Q: What does MACE-MPA-0 (machine-learned potential) give for rhombohedral NiCo2Fe2 (R3m, no. 160)?
A: The cell volume per atom is 11.4 Å3/atom.

Q: What does DFT-PBE give for orthorhombic CdCsClI2 (Pmmm, no. 47) (under biaxial strain of +0.5% in the (010) plane)?
A: The cell volume per atom is 39.4 Å3/atom.

Q: What does DFT (LDA) give for cubic silicon dioxide (P213, no. 198) (remark: doubtful)?
A: The cell volume per atom is 14.4 Å3/atom.
When SiO2 (P213) is measured, the volume is 15.29 Å³/atom (diffraction).

Q: What does DFT (LDA) give for rocksalt germanium monotelluride?
A: The cell volume per atom is 25.2 Å3/atom.
In the lab, it shows a volume of 27.16 Å³/atom (diffraction).

Task: estimate the PET-OMat-S (machine-learned potential) result for WMoN2 (P3m1) (P3m1 order with 6% unlike pairs).
Answer: cell volume per atom 10.2 Å3/atom

Task: estimate the SevenNet-0+D3(BJ) (machine-learned potential) result for cubic TaZnSbO6 (F-43m, no. 216).
Answer: cell volume per atom 13.4 Å3/atom

Q: What does DFT (r2SCAN) give for cubic cuprous selenide (Pn-3m, no. 224)?
A: The cell volume per atom is 23.2 Å3/atom.
In the lab, Cu2Se (F-43m) shows a volume of 16.60 Å³/atom (diffraction).

Task: estimate the PBE+D3(BJ) result for trigonal ordered Sn0.5Si0.5S0.5Se1.5 (P3m1, no. 156).
Answer: cell volume per atom 22.4 Å3/atom

Q: What does DFT (r2SCAN) give for monoclinic ordered Zr0.5Ti0.5Si2 (C2/m, no. 12) (under biaxial strain of +1% in the (010) plane)?
A: The cell volume per atom is 15.7 Å3/atom.

Q: What does GFN1-xTB (tight binding) give for trigonal ordered Sn0.25Ge0.75 (P3m1, no. 156) (+1% uniaxial deformation along [0001])?
A: The cell volume per atom is 26.3 Å3/atom.

Q: What does PBE+D3(BJ) give for Bi2SbTe3 (P3m1) (+2% biaxial strain in the (0001) plane)?
A: The cell volume per atom is 33.3 Å3/atom.

Task: estimate the SevenNet-l3i5 (machine-learned potential) result for L10 NiFe (P4/mmm) (-1.5% biaxial strain in the (100) plane).
Answer: cell volume per atom 11.1 Å3/atom
Experimentally, unstrained NiFe (P4/mmm) has a volume of 11.49 Å³/atom (diffraction).